Calculated properties

1. orthorhombic chrome carbide: OFR2 magnetic moment 0.00 μB/atom
2. monoclinic K2CuGa3Se6 (C2/c), on the r2SCAN+rVV10 structure: PBE0 calculated least direct gap 3.06 eV
3. Mg10Si3O14(OH)4 (Pnn2): B3LYP formation energy -2.71 eV/atom [experiment: Mg10Si3O14(OH)4 (superhydrous B, Pnnm): formation enthalpy = -9328 kJ/mol, or -2.762 eV/atom (298 K, drop-solution calorimetry)]
4. α′-gallium(III) sulfide (Cc): optB88-vdW lattice constant a 11.221 Å, lattice constant b 6.459 Å, lattice constant c 7.106 Å, cell angle β 121.06 degrees [experiment: a = 11.121, b = 6.409, c = 7.012 Å (powder, synchrotron X-ray diffraction, on the paper's own axes)]
5. spinel CdCr2O4 (Fd-3m): vdW-DF2 (remark: in its own antiferromagnetic order) magnetic moment 0.00 μB/atom
6. spinel ZnCr2S4 (Fd-3m): rev-vdW-DF2 isotropic shear modulus 39.5 GPa, isotropic Young's modulus 103 GPa, isotropic Poisson's ratio 0.310, elastic constant C11 134 GPa, elastic constant C12 69.4 GPa, elastic constant C13 69.4 GPa
7. dhcp La (P63/mmc): revPBE+D3 spin moment of La 0.00 μB
8. cesium bismuth bromide perovskite: r2SCAN lattice constant a 8.040 Å, lattice constant c 9.943 Å [experiment: a = 7.956, c = 9.841 Å (powder XRD)]
9. orthorhombic SrMgSnSe4 (Fdd2): HSE06 volume 29.3 Å³/atom [experiment: volume = 28.47 Å³/atom (293 K, diffraction)]
10. greenockite (cadmium sulfide): PBE+D3 calculated least direct gap 1.20 eV [experiment: band gap = 2.4 eV (greenockite)]
11. cubic tungsten (Im-3m): revTPSS volume 15.7 Å³/atom [experiment: volume = 15.85 Å³/atom (298 K, diffraction)]
12. rutile MnF2 (P42/mnm): PBEsol (remark: in its own antiferromagnetic order) magnetic moment 0.00 μB/atom
13. Sb5O7I (P21/c): optB88-vdW lattice constant a 6.858 Å, lattice constant b 12.713 Å, lattice constant c 13.588 Å, cell angle β 121.27 degrees
14. matlockite-type barium fluorochloride (P4/nmm): vdW-DF-cx isotropic shear modulus 21.2 GPa, isotropic Young's modulus 55.4 GPa, isotropic Poisson's ratio 0.305, elastic constant C11 76.8 GPa, elastic constant C12 27.2 GPa, elastic constant C13 37.3 GPa [experiment: C11 = 71.9 GPa (sound velocities), C12 = 28.2 GPa (sound velocities), C13 = 31.9 GPa (sound velocities)]
15. rock-salt lead telluride (Fm-3m): r2SCAN formation energy -0.50 eV/atom [experiment: formation enthalpy = -73.2 kJ/mol (B1, 298 K)]
16. rhombohedral chromium(III) sulfate (R-3): r²SCANh calculated least direct gap 4.38 eV
17. A15 Cr3Ga (Pm-3n): B3LYP (remark: in its own antiferromagnetic order) magnetic moment 0.00 μB/atom
18. chalcopyrite copper gallium telluride: optB86b-vdW lattice constant a 6.050 Å, lattice constant c 12.078 Å [experiment: a = 6.013, c = 11.92 Å (chalcopyrite)]
19. tetragonal copper zinc germanium selenide (I-4): HSE06 volume 22.1 Å³/atom [experiment: Cu2ZnGeSe4 (I-42m): volume = 21.73 Å³/atom (diffraction)]
20. hexagonal Laves phase YOs2: rev-vdW-DF2 volume 17.9 Å³/atom
21. Cu2CoSnS4 (I-42m), on the r2SCAN structure: G0W0 from HSE06 with spin-orbit coupling calculated band gap 1.43 eV
22. wurtz-stannite copper zinc silicon sulfide: BEEF-vdW calculated least direct gap 1.31 eV [experiment: smallest direct gap = 3.32 eV (wurtz-stannite, 300 K)]
23. rock-salt SnTe (Fm-3m): vdW-DF2 formation energy -0.31 eV/atom [experiment: formation enthalpy = -61.3 kJ/mol (298 K)]
24. orthorhombic Sm4GaSbS9 (Aea2): vdW-DF2 formation energy -1.69 eV/atom
25. tetragonal BaMn2P2 (I4/mmm): PBE0 lattice constant a 4.097 Å, lattice constant c 13.190 Å [experiment: a = 4.038, c = 13.065 Å (ThCr2Si2-type tetragonal, 300 K, powder XRD)]
26. NdB6 (Pm-3m): LAK lattice constant a 4.144 Å [experiment: a = 4.126 Å (CaB6 type, single crystal, X-ray diffraction)]
27. jeppeite (potassium hexatitanate): LAK lattice constant a 15.706 Å, lattice constant b 3.793 Å, lattice constant c 9.220 Å, cell angle β 99.92 degrees
28. monoclinic CsBiGeS4 (P2_1/c), on the r2SCAN+rVV10 structure: HSE06 with spin-orbit coupling calculated least direct gap 2.36 eV
29. BaFeSi4O10 (P4/ncc): rVV10 formation energy -2.72 eV/atom
30. cubic cesium tin chloride (Pm-3m): PBEsol calculated band gap 0.56 eV [experiment: band gap = 2.83 eV (cubic perovskite, powder, 300 K, UV-visible diffuse reflectance)]
31. hexagonal lithium nitride (P6/mmm), on the r2SCAN structure: G0W0 from PBE calculated band gap 2.08 eV [experiment: band gap = 2.2 eV (300 K)]
32. CsCl-type cesium iodide (Pm-3m): PBE volume 50.8 Å³/atom [experiment: volume = 47.62 Å³/atom (diffraction)]